Computed values

UHg$_2$ [P6/mmm], (11$\bar{2}$0) slab, 12.7 Å thick layer; DFT (r2SCAN); calculated energy gap 0.00 eV
TiSe2 [Fd-3m], (001) surface, 12.6 Å film; HISS; calculated energy gap 0.51 eV [experiment: bulk TiSe2 (1T, normal (undistorted) phase, P-3m1): band gap = 0.08 eV (single crystal, ARPES)]